DFT results

At the DD-PBE0 level, baddeleyite-type hafnium oxide (biaxially strained by +1% in the (010) plane) shows a computed smallest direct gap of 6.083 eV. In the lab, unstrained HfO2 (monoclinic, P21/c) shows a smallest direct gap of 5.61 eV (powder, 300 K, diffuse reflectance).

According to LAK, tetragonal LaRu2SiAs [I4mm] (biaxially strained by +1% in the (001) plane) has a N(E) within ~0.2 eV of E_F of 0.405 states/eV per atom, an E_strained − E_unstrained of 3.255 meV per atom and an average in-plane stress (tensile positive) of 2.866 GPa.

According to PET-MAD-S 1.6 (machine-learned potential), tetragonal PdAl5 [I4/mcm] has a K_0 of 98 GPa.

According to PBEsol+DMFT, rhombohedral NiSnF6 [R-3] (uniaxial [0001] strain of -1%) has a computed VBM–CBM gap of 6.1 eV.

At the PET-OMat-S (machine-learned potential) level, orthorhombic FeGa2 [Pmmm] shows an average volume per atom of 16 Å³ per atom.

According to r²SCAN, orthorhombic In3Al2P3As2 [Imm2] (biaxially strained by +1% in the (001) plane) has an E_strained − E_unstrained of 1.544 meV per atom and an average in-plane stress (tensile positive) of 0.999 GPa.

According to PBEsol, cubic In2MnMgF6 [Fm-3m] has a Hill-averaged shear modulus G_H of 25.54 GPa, a VRH-averaged elastic modulus E of 68.80 GPa, a stiffness matrix element C11 of 114.4 GPa, a stiffness matrix element C12 of 55.18 GPa, a stiffness matrix element C44 of 23.13 GPa and a largest atomic spin magnetic moment of 4.359 Bohr magnetons.

At the evGW@r2SCAN level, NaAgF2 [P21/m] (+1% uniaxial strain along [100]) shows a computed VBM–CBM gap of 4.3 eV.

According to r²SCAN, orthorhombic titanium orthosilicate [Cmmm] (remark: doubtful: two programs disagree under PBEsol) has an average κ_L at room temperature of 28.51 W/(m K) and an average lattice thermal conductivity of the isotopically pure crystal at room temperature of 28.78 W/(m K).

According to HSE06, tetragonal SrCuSeF [P4/nmm] (keeping the SrCuSF lattice) has a computed VBM–CBM gap of 2.9 eV. Experimentally, SrCuSeF (P4/nmm) has a band gap of 2.8 eV (film, UV-vis-NIR optical transmission).

According to r²SCAN, monoclinic Li2AlIrO4 [P2/m] (biaxially strained by +1% in the (100) plane) has an E_strained − E_unstrained of 2.330 meV per atom and an average in-plane stress (tensile positive) of 4.140 GPa.

At the rigid-ion Morse (force field) level, monoclinic Cu2ZnSnO4 [C2/m] shows a lowest zone-center optical phonon frequency (negative if imaginary) of -43.46 cm-1.

According to LDA, orthorhombic Al2InGaN4 [Amm2] (remark: without LO-TO splitting) has a highest-frequency Γ mode without LO–TO splitting of 737 cm-1.

At the r²SCAN level, MnP-type nickel monosilicide (uniaxial [100] strain of -1%) shows a N(E) within ~0.2 eV of E_F of 0.230 states/eV per atom, an E_strained − E_unstrained of 0.715 meV per atom and a σ (uniaxial, tension positive) of -1.737 GPa.

According to PET-OMat-S (machine-learned potential), Zr4InAl [P-6m2] (remark: without LO-TO splitting) has a highest-frequency Γ mode without LO–TO splitting of 265 cm-1.

At the PBEsol level, beta-divanadium nitride [P-31m] shows a ΔE_f of -1.1 eV/atom. Measurements on it find a formation enthalpy of -264.5 kJ/mol, or -0.9138 eV/atom (298 K).

According to PBEsol+D3(BJ), rhombohedral MgCdHg3S5 [R3m] (biaxially strained by -1.5% in the (10-10) plane) has a computed smallest direct gap of 0.310 eV.

At the PBEsol level, Fr2Mn2BrCl5 [Amm2] (+0.8% uniaxial strain along [100]) (remark: not the ground state) shows a net magnetic moment μ of 1.0 μ_B/atom.

At the r²SCAN level, rhombohedral In3Ga4P6As [R3m] (biaxially strained by +3% in the (0001) plane) shows an average volume per atom of 24 Å³ per atom.

According to r²SCAN, trigonal LiHgBiF6 [P3] has a lowest zone-center optical phonon frequency (negative if imaginary) of 50.88 cm-1, a mean clamped-ion dielectric constant of 3.193, a direction-averaged n(0) of 1.787 and a birefringence Δn (n_e − n_o) of 0.041.

According to B3PW91, MgBe2ZnS4 [P-42m] (+2% biaxial strain in the (001) plane) (remark: without LO-TO splitting) has a highest-frequency Γ mode without LO–TO splitting of 542 cm-1.

At the SevenNet-0 (machine-learned potential) level, Zr3FeRh2 [P4/mmm] (remark: doubtful: it relaxed to a cell whose proportions differ from the given one's by over 8%) shows a ΔE_f of -0.6 eV/atom.

At the PBEsol level, tetragonal Ba3SiS5 [I4/mcm] shows a hole effective mass (harmonic mean over directions) of 0.616 mₑ, a Hill-averaged shear modulus G_H of 25.96 GPa, a VRH-averaged elastic modulus E of 65.27 GPa, a stiffness matrix element C11 of 65.87 GPa and a stiffness matrix element C12 of 26.49 GPa.

According to WC+SOC, cubic LaPt3 [Pm-3m] has a N(E) within ~0.2 eV of E_F of 0.691 states/eV per atom.

At the PET-MAD-S 1.6 (machine-learned potential) level, orthorhombic Bi2GeO5 [Cmc21] shows an average volume per atom of 15 Å³ per atom. In experiments on it, the volume is 14.46 Å³/atom (diffraction).

At the PBEsol level, rhombohedral Sb [R-3m] shows an average volume per atom of 30 Å³ per atom. Measurements on it find a volume of 29.99 Å³/atom (78 K, diffraction).

According to HSE06, tetragonal CoGa2Se4 [I-42m] (biaxially strained by +0.75% in the (001) plane) has an out-of-plane strain normal to (001) of -0.706 %.

At the r2SCAN+D4 level, orthorhombic MgCdSeS [Pmm2] shows an average volume per atom of 20 Å³ per atom.

According to PBEsol, trigonal Ga4N3P [P3m1] (remark: without LO-TO splitting) has a highest-frequency Γ mode without LO–TO splitting of 644 cm-1.

According to HSE06, trigonal SrMn2Sb2 [P-3m1] (biaxially strained by -1% in the (0001) plane) (remark: not the ground state; doubtful: it relaxed to a cell whose proportions differ from the given one's by over 8%) has a net magnetic moment μ of 2.0 μ_B/atom.

At the rev-vdW-DF2 level, rhombohedral ordered In0.5Ga0.5S [R3m] (biaxially strained by -2% in the (0001) plane) shows an average volume per atom of 24 Å³ per atom.

According to PBEsol, orthorhombic Ag2In3Sn [Fmm2] has a N(E) within ~0.4 eV of E_F of 0.355 states/eV per atom.